We ran r2SCAN on Hf3BN2 (Immm) (-2.25% biaxial strain in the (001) plane) and found that its volume per atom is 11.9 A^3/atom.
We ran r2SCAN on TiNbGe (No. 139) and found that its volume per atom is 16.4 A^3/atom.
When MoSi2C3 (No. 119) is calculated with r2SCAN, the volume per atom is 11.3 A^3/atom.
When Nb3Ta4 (No. 139) is calculated with PET-OMat-S (machine-learned potential), the volume per atom is 18.3 A^3/atom.
We ran r2SCANh on Nb3Ta3As3Sb2P (No. 5) and found that its volume per atom is 18.3 A^3/atom.
We ran HSE06 on Ga3CuAs2Se2 (No. 115) and found that its volume per atom is 22.6 A^3/atom.
When CuPd2 (No. 139) is calculated with MACE-MPA-0 (machine-learned potential), the volume per atom is 14.4 A^3/atom.
We ran BEEF-vdW on Ba2ZnGe (R3m) and found that its volume per atom is 39.1 A^3/atom.
We ran SCAN on CoAl (P6/mmm) and found that its volume per atom is 13.9 A^3/atom.
We ran r2SCAN on Ac2Se2Te (No. 164) and found that its volume per atom is 36.1 A^3/atom.
When Ga3AlPt4 (No. 229) is calculated with vdW-DF3-opt2, the volume per atom is 14.9 A^3/atom.
We ran PET-OMAD-S (machine-learned potential) on InBiSb2S6 (No. 44) and found that its volume per atom is 22.6 A^3/atom.
We ran PBEsol on GaNaGeSe3S (No. 1) and found that its volume per atom is 26.4 A^3/atom.
When ZnTe (+0.75% (111) biaxial strain) is calculated with PET-OMAD-S (machine-learned potential), the volume per atom is 28.3 A^3/atom. In the lab, unstrained ZnTe (F-43m) shows a volume of 28.22 Å³/atom (diffraction).
We ran vdW-DF3-opt1 on Pt3HfS3Se5 (No. 6) and found that its volume per atom is 21.0 A^3/atom.
When InAgP2Se5S (No. 1) is calculated with r2SCAN+D3(BJ)-ATM+SOC, the volume per atom is 24.6 A^3/atom.
We ran HSE06 on HfRh2Ni (P4/mmm) and found that its volume per atom is 14.2 A^3/atom.
When TiNbNi2Zn2 (P-3m1) (at 20 GPa) is calculated with r2SCAN+SOC, the volume per atom is 12.1 A^3/atom.
When TlCaO6I (No. 149) is calculated with GAM, the volume per atom is 14.7 A^3/atom.
When AuNbTi (No. 129) is calculated with PBEsol, the volume per atom is 16.8 A^3/atom.
We ran PBEsol+D3(BJ) on anti-Ruddlesden-Popper Ca4Sb2O and found that its volume per atom is 23.9 A^3/atom. Experimentally, it has a volume of 25.53 Å³/atom (diffraction).
We ran rSCAN on WCaF6 (No. 225) and found that its volume per atom is 18.7 A^3/atom.
We ran BEEF-vdW on CuPtY2 (No. 38) and found that its volume per atom is 22.3 A^3/atom.
When Pd9VTa2 (No. 164) is calculated with PBEsol, the volume per atom is 14.8 A^3/atom.
We ran mBEEF on BaSeO4 (I41/amd) and found that its volume per atom is 18.1 A^3/atom. In the lab, BaSeO4 (Pnma) shows a volume of 15.65 Å³/atom (diffraction).
We ran r2SCAN on Zr3C2N (No. 139) and found that its volume per atom is 12.8 A^3/atom.
When In2Al2NP3 (No. 8) is calculated with GFN1-xTB (tight binding), the volume per atom is 21.1 A^3/atom.
When LaK2RbCl6 (No. 146) is calculated with r2SCAN, the volume per atom is 36.1 A^3/atom.
When Hg4S3Te (No. 160) is calculated with LDA, the volume per atom is 27.2 A^3/atom.
When R-Nb2O5 (under uniaxial strain of -2% in the [001] direction) is calculated with PET-OMat-S (machine-learned potential), the volume per atom is 14.5 A^3/atom. In the lab, unstrained Nb2O5 (C2/m) shows a volume of 14.64 Å³/atom (diffraction).
When Cd4Ca4SiGe3 (No. 107) is calculated with PBEsol, the volume per atom is 22.9 A^3/atom.
When ZrHfCl4 (No. 6) is calculated with rev-vdW-DF2, the volume per atom is 20.7 A^3/atom.